Calculated properties

Calculations on Zr10SiAsSb6 in P-31m (-1% uniaxial strain along [0001]) with LDA yield a calculated band-gap energy of 0.00 eV. Calculations on ordered In0.5Ga0.5P0.5As0.5 in Pmm2 ((001) in-plane biaxial strain of +1.5%) with HSE06 yield a calculated band-gap energy of 0.82 eV. Calculations on Cu1 K1 O1 in I4/mmm (cell parameters taken from RbCuO) with RPBE yield a calculated band-gap energy of 1.14 eV. With PBEsol0, we obtain for Ba2SrSn3O9 in P-3m1 a calculated band-gap energy of 2.79 eV. Calculations on β-Ge3N4 ((0001) in-plane biaxial strain of +2.4%) with HSE06@PBE yield a calculated band-gap energy of 2.81 eV. With optB88-vdW, we obtain for N2 Ta1 Zr1 in P3m1 (at p = 4.5 GPa) a calculated band-gap energy of 0.00 eV. When unstrained ZnGeN2 (orthorhombic, Pna21) is measured, the band gap is 3.3 eV (direct). With PBE+D3, we obtain for orthorhombic ZnGeN2 ((001) in-plane biaxial strain of +2%) a calculated band-gap energy of 1.57 eV. With PBEsol, we obtain for a 2D form of S2 Se2 Ta1 W1 (biaxial strain ε∥ = +1.5%) a calculated band-gap energy of 0.00 eV. In experiments on Cd0.25Zn0.75O (alloy, P63mc), the band gap is 2.46 eV (film, near-band-edge luminescence). With HSE06@PBE, we obtain for ordered Cd0.25Zn0.75O in Cm (ε_[100] = +2%, uniaxial) a calculated band-gap energy of 1.85 eV. Calculations on HfZrTi2O8 in P2 with r²SCAN yield a calculated band-gap energy of 3.27 eV. Calculations on Ge2 N4 Si1 in P21/m (sheared by +3% between the [001] and [010] axes) with PBE yield a calculated band-gap energy of 2.66 eV. Calculations on ordered InGa0.5Al0.5O3 in Cm ((001) in-plane biaxial strain of +2%) with HSE06@PBE yield a calculated band-gap energy of 2.99 eV. Calculations on SnSi3Ge4 in Pmm2 (-1% biaxial strain in the (001) plane) with GFN1-xTB (tight binding) (remark: doubtful: the gap is so narrow that the bands may be crossed or inverted) yield a calculated band-gap energy of 0.08 eV. As measured, unstrained CdSb (Pbca) has a band gap of 0.45 eV (300 K, quoted from Ermanis and Miller). With PBE, we obtain for CdSb in Pbca (-1% biaxial strain in the (010) plane) a calculated band-gap energy of 0.00 eV. With LDA, we obtain for RhPt in R-3m (-0.8% biaxial strain in the (0001) plane) a calculated band-gap energy of 0.00 eV. With LDA, we obtain for Ir1 Mn6 Pt1 in P-6m2 (+1.5% equibiaxial strain in (0001), other strain components zero) a calculated band-gap energy of 0.00 eV.